Computed values

Ga<sub>5</sub>Rh<sub>6</sub> (space group No. 71) was studied in r²SCAN, where its volume equals 14 A^3/atom.
Within r²SCAN, AlCo<sub>3</sub>Lu<sub>2</sub> (space group No. 166) is found to have a volume of 16 A^3/atom.
In experiments on Al2Se3 (Cc), the volume is 24.63 Å³/atom (diffraction). Al<sub>2</sub>Se<sub>3</sub> (space group No. 9) was studied in r²SCAN, where its volume equals 25 A^3/atom.
In the lab, UNi2Ge2 (I4/mmm) shows a volume of 15.96 Å³/atom (diffraction). Within r²SCAN, UNi2Ge2 (space group I4/mmm) is found to have a volume of 16 A^3/atom.
ordered MgSn<sub>0.5</sub>Si<sub>0.5</sub>N<sub>2</sub> (space group No. 121) was studied in r²SCAN, where its volume equals 12 A^3/atom.
Sc<sub>2</sub>MnO<sub>4</sub> (space group No. 227) was studied in HSE, where its volume equals 12 A^3/atom.
In experiments on Bi2AgF12 (P-1), the volume is 15.20 Å³/atom (diffraction). Within r2SCAN+rVV10, Bi<sub>2</sub>AgF<sub>12</sub> (space group No. 2) is found to have a volume of 14 A^3/atom.
Within r2SCAN+U+rVV10, MnNbOF5·4H2O (space group P21) is found to have a volume of 10 A^3/atom.
Bi2ClF5 (space group P21/m) was studied in r2SCAN+rVV10, where its volume equals 15 A^3/atom.
Within r²SCAN, PdMg<sub>2</sub>La (space group No. 63) is found to have a volume of 24 A^3/atom.
Measurements on HfCuNaSe3 (Pnma) find a volume of 22.00 Å³/atom (diffraction). HfCuNaSe<sub>3</sub> (space group No. 62) was studied in r²SCAN, where its volume equals 22 A^3/atom.
VNbCl<sub>6</sub> (space group No. 162) was studied in r2SCAN+U+rVV10, where its volume equals 24 A^3/atom.
In experiments on CuBi2O4 (P4/ncc), the volume is 14.96 Å³/atom (2 K, diffraction). CuBi<sub>2</sub>O<sub>4</sub> (space group No. 130) was studied in r2SCAN+U+rVV10, where its volume equals 15 A^3/atom.
Within r²SCAN, Ti3NbC2 (space group R-3m) is found to have a volume of 13 A^3/atom.
Within r²SCAN, Al<sub>2</sub>NiY (space group No. 63) is found to have a volume of 18 A^3/atom.
V12FeGa3 (space group Pmmm) was studied in r²SCAN, where its volume equals 13 A^3/atom.
Within r²SCAN, Sc<sub>2</sub>PbO<sub>2</sub> (space group No. 139) is found to have a volume of 17 A^3/atom.
Within r²SCAN, Ti3S (space group Cmcm) (no spin) is found to have a volume of 15 A^3/atom.
Ni3Pd5 (space group P4/mmm) was studied in r²SCAN, where its volume equals 13 A^3/atom.
Within r2SCAN+U, Ca2FeIrO6 (space group P21/c) is found to have a volume of 11 A^3/atom.
Within r2SCAN+rVV10, Th3B2N3 (space group Cmmm) is found to have a volume of 14 A^3/atom.
Within LAK, ZnBeSi<sub>2</sub>P<sub>4</sub> (space group No. 82) is found to have a volume of 18 A^3/atom.
GaCoFe<sub>3</sub> (space group No. 8) was studied in r²SCAN, where its volume equals 12 A^3/atom.
AlNiTeO<sub>6</sub> (space group No. 102) was studied in r2SCAN+U, where its volume equals 10 A^3/atom.